With DFT-PBEsol, we obtain for LaTaO4 (P-4m2, tetragonal) (at 4.5 gigapascals) a calculated Eg of 1.9 eV.
Calculations on Zn2Sn3O8 (C2/m, monoclinic) (at 1.5 gigapascals) with DFT-PBEsol yield a calculated Eg of 1.4 eV.
With WC, we obtain for ScYN2 (P4/mmm, tetragonal) a mean atomic volume of 13 Å^3/atom.
With DFT (LDA), we obtain for 2H-AgNiO2 (P63/mmc, hexagonal) a net magnetization of 0.2 Bohr magnetons per atom.
With DFT-PBE, we obtain for AgCd2CCl (P4/mmm, tetragonal) an effective mass of electrons of 0.17 m_0.
Calculations on Cu2NF (P-4m2) with WC yield a calculated Eg of 0.0 eV.
Calculations on Li3TlTe3 (Pm-3m, cubic) (+1% biaxial strain parallel to (111), zero out-of-plane strain) with DFT-PBEsol yield a density of electronic states g(E) within roughly 0.2 eV on either side of the Fermi level of 0.457 states/eV per atom.
Calculations on Mg2ZnO3 (C2/m) (-1% biaxial strain in the (001) plane) with DFT-PBEsol yield a first-shell Mg bond distance (max.) of 2.117 Å and a strain along the (001) plane normal of 0.725 %.
Calculations on Sn4GeS5Se5 (P3m1, trigonal) (uniaxial strain ∥ [11-20]: -3%, transverse dimensions constant) with PET-OMat-S+D3(BJ) (machine-learned potential) yield an E(ε) − E(0) of 7.883 meV per atom and a uniaxial normal stress (compression negative) of -3.717 GPa.
With DFT-PBE, we obtain for TiCrTe2 (P-3m1) an enthalpy of formation of -0.4 eV/atom.
With DFT-HSE06, we obtain for 8H-ZnS (input structure: variant 1 in space group P63mc) a calculated Eg of 3.5 eV. Experimentally, it has a band gap of 3.83 eV (8H).
Calculations on Cu2O (Pn-3m) with DFT-r2SCAN yield a mean atomic volume of 13 Å^3/atom. Experimentally, Cu2O (Pn-3m) has a volume of 12.97 Å³/atom (diffraction).
Calculations on MnFeCo3Pd3 (Pmmm, orthorhombic) with DFT (LDA) yield a net magnetization of 1.3 Bohr magnetons per atom.
Calculations on WMoC (P3m1, trigonal) with PET-OMat-S (machine-learned potential) yield a mean atomic volume of 13 Å^3/atom.
With SevenNet-0 (machine-learned potential), we obtain for GeSi4 (R3m) (+2% uniaxial strain along [0001]) a mean atomic volume of 21 Å^3/atom.
With HSE06@PBE, we obtain for In5AlP6 (Pm, monoclinic) a calculated Eg of 1.4 eV.